DFT results

CdIn2O4 [Imma], neutral Cd vacancy, 28-atom cell, from the pure elements by PBEsol -> defect formation energy 5.05 eV
Al3InP4 [P-43m], neutral P interstitial, 32-atom cell by PBEsol (remark: doubtful) -> net spin moment of the cell 0.015 μB, largest spin moment on one atom 0.001 μB
SnGe$_{2}$SiO$_{8}$ [C2, No. 5], Sb$_\text{Ge}$ defect, 1/4 substitution by PBE0@PBE -> computed widest gap near the Fermi level 2.345 eV, computed gap between filled and empty levels 1.991 eV, net spin moment of the cell 1 μB, largest spin moment on one atom 0.183 μB
SnSi$_{2}$N$_{4}$ [P2$_{1}$/m, No. 11] by rSCAN -> mean electron mass 0.41 electron masses
PdSe [P63/mmc], (11-20) surface, 3.8 Å film by PBEsol -> surface energy 0.54 J/m²
PdTe$_{2}$, (10$\bar{1}$0)-oriented film, around 10 Å in thickness by PBEsol -> work function 4.88 eV
(001) γ-SnF$_{2}$ surface [P4$_{1}$2$_{1}$2, No. 92], film thickness 6.1 Å by r2SCAN -> ionization potential 6.03 eV
HfS$_{2}$, neutral V$_\text{Hf}$ defect in a sheet, 36-atom supercell, S-rich conditions by PET-OMat-S+D3(BJ) (machine-learned potential) -> defect formation energy 2.27 eV
B32 LiCd by PBE -> density of states within about 0.2 eV of the Fermi level 0.340 states/eV per atom, mean Fermi velocity 10.09 10⁵ m/s
WSeTe [Pnnm, No. 58] by rev-vdW-DF2 (remark: doubtful) -> hole mass (harmonic mean over directions) 1.135 m_e
ZrWC$_{2}$, (11$\bar{2}$0)-oriented film, ca. 9 Å thick, in the ordered crystal's own setting, outermost W sites occupied by Ti by LDA -> density of states within about 0.2 eV of the Fermi level 0.380 states/eV per atom, largest spin moment on one atom 0.000 μB
(11$\bar{2}$0) Al$_{4}$N$_{3}$P surface [P3m1, No. 156], film thickness 6.5 Å by LDA -> ionization potential 5.00 eV
(11$\bar{2}$0) GeSi$_{3}$ surface [P3m1, No. 156], d$_{slab}$ = 9.6 Å, hydrogen termination by LDA -> electron affinity 3.59 eV
Rb$_{2}$KNaS$_{6}$ [Cm, No. 8] by PBEsol -> density 2.689 g/cm³, mean distance to the nearest neighbour 2.512 Å, lattice constant a 9.703 Å, lattice constant b 7.296 Å, lattice constant c 7.422 Å, β of the conventional cell 90.11 °
AgCdSb [F-43m], S substituting for Sb, 1 in 8 by PET-MAD-S 1.6 (machine-learned potential) -> substitution energy -0.16 eV
VAlBi [P3$_{1}$12, No. 151] by vdW-DF-cx -> net moment 0.21 μB per atom
K$_{2}$Au$_{8}$Sn$_{3}$Ge [Fmm2, No. 42] by PBE -> volume 24.1 Å³ per atom
MgCd$_{2}$C$_{3}$N$_{6}$ [C2/m, No. 12] by r2SCAN -> lattice constant a 5.984 Å, lattice constant b 10.36 Å, lattice constant c 5.201 Å, density 4.110 g/cm³, mean distance to the nearest neighbour 1.501 Å, β of the conventional cell 112.3 °
MnVO$_{4}$ [Pmn2$_{1}$, No. 31] by WC -> net moment 0.67 μB per atom
In2SbBi, Sn substituting for Bi (site 2 of 3) in a sheet, 1 in 6 by PBEsol (remark: doubtful) -> density of states within about 0.4 eV of the Fermi level 0.351 states/eV per atom
AlTaO$_{4}$ [C2/m, No. 12] by PBE -> volume 12.1 Å³ per atom [lab value: volume = 11.73 Å³/atom (diffraction)]
LuScSi$_{2}$O$_{7}$ [C2, No. 5] by PBEsol -> mean distance from Sc to its 6 nearest neighbours 2.116 Å, mean distance from Lu to its 6 nearest neighbours 2.224 Å
Zr3CN2 [P-3m1], (10-10) surface, 11.3 Å film by LDA -> density of states within about 0.2 eV of the Fermi level 0.329 states/eV per atom
ZrS$_{2}$, neutral S$_\text{Zr}$ defect in a sheet, with -0.75% equibiaxial in-plane strain applied to a 36-atom cell by LDA -> computed widest gap near the Fermi level 1.144 eV, computed gap between filled and empty levels 1.144 eV
AlB2P3 [P3m1], (11-20) surface, 5.1 Å film by PBE -> surface energy 1.02 J/m²
Au [I4/mmm], neutral C interstitial, under +1.6% of biaxial strain in the (001) plane, 27-atom cell, from the pure elements by PBEsol -> defect formation energy 4.43 eV
InGa$_{3}$S$_{6}$ [R3, No. 146] by PBE -> density 4.341 g/cm³, mean distance to the nearest neighbour 2.429 Å, lattice constant a 6.326 Å, lattice constant c 17.10 Å, mean distance from In to its 6 nearest neighbours 2.640 Å, mean distance from Ga to its 6 nearest neighbours 2.505 Å
PtPd2 [I4/mmm], (001) surface, 17.8 Å film by r2SCAN -> work function 5.02 eV
Sc2InN3 [Immm], S substituting for N (site 1 of 2), 1 in 15 by PBE (remark: doubtful: it includes the strain energy of another functional's geometry) -> substitution energy 1.24 eV
HfIrSi$_{2}$ [Pmn2$_{1}$, No. 31], As$_\text{Si}$ defect (next to 3 Hf, 4 Ir and 3 Si), 1/16 substitution by PBE -> lattice constant a 4.058 Å, lattice constant b 5.760 Å, lattice constant c 5.314 Å, mean distance from the doped site to its 10 nearest neighbours 2.718 Å, change in volume per atom 0.849 %
rutile SnO2 [P42/mnm], neutral O interstitial, 24-atom cell by HSE06@PBE -> computed widest gap near the Fermi level 2.776 eV, computed gap between filled and empty levels 2.776 eV [lab value: undoped SnO2 (rutile, P42/mnm): band gap = 3.54 eV (298 K, direct)]
Ge by rSCAN -> volume 22.9 Å³ per atom [lab value: volume = 22.63 Å³/atom (298 K, diffraction)]